formula, space group, system, expt., functional, volume [Å^3/atom]
W2TiCN2, "P-6m2, hexagonal", -, -, r2SCAN, 10.1
γ-MoC, -, under uniaxial strain of -0.75% in the [11-20] direction, -, PBEsol, 10.1
SiC, Imm2, -, SiC (R3m): volume 10.33 Å³/atom (diffraction), PBEsol, 11.3
AuRhMg2, "P4/mmm, tetragonal", -, -, LDA, 15.3
wurtzite CdSe, "P6_3mc, hexagonal", -, volume 28.05 Å³/atom (diffraction), rSCAN, 28.8
half-Heusler RuZrSb, -, -, -, PBEsol, 20.5
rock-salt RbF, -, at p = 3 GPa, RbF (Fm-3m) at ambient pressure: volume 22.43 Å³/atom (diffraction), PBE, 21.5
NaNCO, "R3m, rhombohedral", -, volume 13.93 Å³/atom (diffraction), LAK, 13.3
AlB2-type TiB2, P6/mmm, -, volume 8.59 Å³/atom (diffraction), MS2, 8.5
TaP, P63/mmc, -, -, PBEsol, 15.6
Bi, "P6_3/mmc, hexagonal", -, Bi (R-3m): volume 35.39 Å³/atom (diffraction), PBE, 31.6
InAg2Hf, "Fm-3m, cubic", -, -, PBEsol, 18.5
GaBP2, "P3m1, trigonal", -2% biaxial strain parallel to (0001), -, PBEsol, 15.0
rutile SnO2, P42/mnm, +3% biaxial strain in the (001) plane, unstrained SnO2 (P42/mnm): volume 11.91 Å³/atom (diffraction), AM05, 12.7
Al4NiCo3, "Im-3m, cubic", -, -, SevenNet-0 (machine-learned potential), 11.7
InNaO2, "R-3m, rhombohedral", -, -, PBEsol, 15.2
fluorite-type CoSi2, -, under uniaxial strain of -1% in the [110] direction, unstrained CoSi2 (Fm-3m): volume 12.87 Å³/atom (diffraction), PBEsol, 12.4
rock-salt InN, -, -, InN (P63mc): volume 15.39 Å³/atom (diffraction), LDA, 12.4
tetragonal YC2, -, -, volume 13.95 Å³/atom (diffraction), PW91, 14.0
Na2O, Fm-3m, -, volume 14.25 Å³/atom (diffraction), PBE, 14.6
zinc-blende InP, "F-43m, cubic", +0.75% biaxial strain parallel to (001), unstrained InP (F-43m): volume 25.03 Å³/atom (diffraction), GFN1-xTB (tight binding), 26.8
rock-salt TiN, Fm-3m, at 10 GPa, TiN (Fm-3m) at ambient pressure: volume 9.51 Å³/atom (diffraction), r2SCAN, 9.2
TiS, P4/nmm, -, TiS (R-3m): volume 14.86 Å³/atom (diffraction), PBEsol, 14.8
AlTiInP3, "P3m1, trigonal", -, -, PBEsol, 22.3
α-Zr2N2S, -, +2% biaxial strain parallel to (0001), unstrained Zr2N2S (P-3m1): volume 14.43 Å³/atom (diffraction), PBE, 15.1
nordenskiöldine (CaB2SnO6), -, -, volume 10.96 Å³/atom (diffraction), PBEsol, 11.0
B3 BeSe, -, -2.25% biaxial strain parallel to (001), -, PET-MAD-S 1.6 (machine-learned potential), 16.7
nickeline (NiAs), "P6_3/mmc, hexagonal", at p = 10 GPa, NiAs (P63/mmc) at ambient pressure: volume 14.07 Å³/atom (diffraction), PET-MAD-S 1.6 (machine-learned potential), 13.2
CdTi, "P4/nmm, tetragonal", -, volume 18.88 Å³/atom (diffraction), vdW-DF-C09, 18.2
antiperovskite Ca3NSb, -, -, volume 22.87 Å³/atom (diffraction), r2SCAN+rVV10, 22.7
rock-salt BaO, -, -, -, PBE+D3(BJ), 21.4
Rh2LaSi2, "I4/mmm, tetragonal", -, -, LDA, 16.8